DFT results

Within r²SCAN+D4, Cd6Zn2S2AsSe5 (Pm) (close pair) (remark: doubtful) is found to have a calculated largest gap near E_F of 0.259 eV.
The point defect Sb_S (site 2 of 2) in AgGaS2 (Pna2_1, no. 33) (1 out of 16) was studied in DD-RSH-CAM, where its calculated largest gap near E_F equals 1.370 eV, its calculated E_gap (HOMO-LUMO) equals 1.370 eV, its net spin magnetic moment per cell equals 1 μ_B and its maximum spin magnetic moment on a single atom equals 0.287 μ_B. Experimentally, AgGaS2 (Pna21) has a band gap of 2.7 eV (nanostructure, 295 K, optical absorption).